{"formula": "tetragonal B5N4Sb", "sg": "I-4, No. 82", "xc": "TASK", "calculated minimum direct band gap [eV]": 3.602}
{"formula": "rhombohedral ordered K0.2Na0.8Br", "sg": "R-3m, No. 166", "case": "keeping the KNa4Cl5 lattice", "xc": "GGA-PBEsol", "calculated minimum direct band gap [eV]": 4.552}
{"formula": "monoclinic Ga2InP2As", "sg": "Cm, No. 8", "case": "keeping the InGa2P2Sb lattice", "xc": "SCAN+rVV10", "calculated minimum direct band gap [eV]": 0.656}
{"formula": "triclinic Al4Te3SeAt4", "sg": "P1, No. 1", "case": "P = 1 GPa", "xc": "DFT-LDA", "calculated minimum direct band gap [eV]": 0.949}
{"formula": "HfZr2C3", "sg": "P3m1", "case": "+1.6% biaxial strain in the (0001) plane, other dimensions held", "xc": "HSE", "calculated minimum direct band gap [eV]": 0.924, "E(ε) − E(0) [meV/atom]": 9.111, "mean in-plane normal stress in the tension-positive convention [GPa]": 5.468}
{"formula": "Sc5Ga3N8", "sg": "Immm", "xc": "HSE", "calculated minimum direct band gap [eV]": 1.785}
{"formula": "hexagonal ordered Ge0.25Si0.75", "sg": "P-6m2, No. 187", "case": "-3% biaxial (0001) strain at constant perpendicular cell length", "xc": "SOGGA11-X", "calculated minimum direct band gap [eV]": 3.631}
{"formula": "Ba2AlTaO6", "sg": "Fm-3m", "case": "+0.5% uniaxial strain along [001]", "xc": "HSE", "calculated minimum direct band gap [eV]": 4.754}
{"formula": "trigonal GaNaS2", "sg": "P-3m1, No. 164", "case": "keeping the NaInS2 lattice", "xc": "evGW0@r2SCAN", "calculated minimum direct band gap [eV]": 3.086}
{"formula": "CuAu-ordered Ga0.5Al0.5N", "sg": "P-4m2, No. 115", "case": "P = 2.5 GPa", "xc": "PBE0", "calculated minimum direct band gap [eV]": 4.996}
{"formula": "P2O3", "sg": "Fdd2", "xc": "HISS", "calculated minimum direct band gap [eV]": 5.957}
{"formula": "Cu2HgSnS2Te2", "sg": "Fmm2", "xc": "HSE", "remark": "doubtful", "calculated minimum direct band gap [eV]": 0.370}
{"formula": "rhombohedral Ga5In3P2As6", "sg": "R3m, No. 160", "case": "+0.8% isotropic strain within the (0001) plane", "xc": "GW (G0W0@r2SCAN)", "calculated minimum direct band gap [eV]": 0.754}
{"formula": "tetragonal InScYN3", "sg": "I4mm, No. 107", "case": "+1.6% isotropic strain within the (001) plane", "xc": "HSE", "calculated minimum direct band gap [eV]": 1.798}
{"formula": "tetragonal InAg2BS4", "sg": "I-4, No. 82", "case": "+3% biaxial (001) strain at constant perpendicular cell length", "xc": "HSE", "calculated minimum direct band gap [eV]": 2.209}
{"formula": "ilmenite-type zinc metastannate", "case": "+3% isotropic strain within the (0001) plane", "experiment": "unstrained ZnSnO3 (R-3): band gap = 3.7 eV (powder, optical absorption)", "xc": "HSE", "calculated minimum direct band gap [eV]": 3.082}
{"formula": "MgAg2GeSe4", "sg": "I-42m", "xc": "DFT-LDA", "remark": "doubtful: the gap is so narrow that the bands may be crossed or inverted", "calculated minimum direct band gap [eV]": 0.016}
{"formula": "orthorhombic barium magnesium fluoride", "sg": "Cmc21, No. 36", "experiment": "optical gap = 9.5 eV (absorption onset from transmission and excitation spectra)", "xc": "r2SCAN+D3(BJ)-ATM", "calculated minimum direct band gap [eV]": 8.033}
{"formula": "orthorhombic CdCu2GeS2Se2", "sg": "Fmm2, No. 42", "xc": "HSE", "calculated minimum direct band gap [eV]": 1.221}
{"formula": "triclinic HfBaSe3", "sg": "P-1, No. 2", "xc": "HSE", "calculated minimum direct band gap [eV]": 0.914}
{"formula": "α-germanium telluride", "case": "+0.75% shear deformation between [0001] and [1-100]", "xc": "HSE", "calculated minimum direct band gap [eV]": 1.029, "E(ε) − E(0) [meV/atom]": 0.165, "shear stress [GPa]": 0.201}
{"formula": "rhombohedral germanium phosphide", "sg": "R3m, No. 160", "case": "keeping the SiP lattice", "experiment": "unstrained GeP (C2/m): band gap = 0.9 eV", "xc": "HSE06+D3(BJ)", "remark": "doubtful", "calculated minimum direct band gap [eV]": 2.624}
{"formula": "tetragonal digallium pentatelluride", "sg": "I4/m, No. 87", "experiment": "Ga2Te5 (I4/m): smallest direct gap = 1.36 eV (film, optical absorption corrected for scattering)", "xc": "DD-PBE0+SOC", "calculated minimum direct band gap [eV]": 1.386}
{"formula": "orthorhombic ordered Ga0.5Al0.5Sb", "sg": "Pmm2, No. 25", "xc": "mBJ", "calculated minimum direct band gap [eV]": 1.280}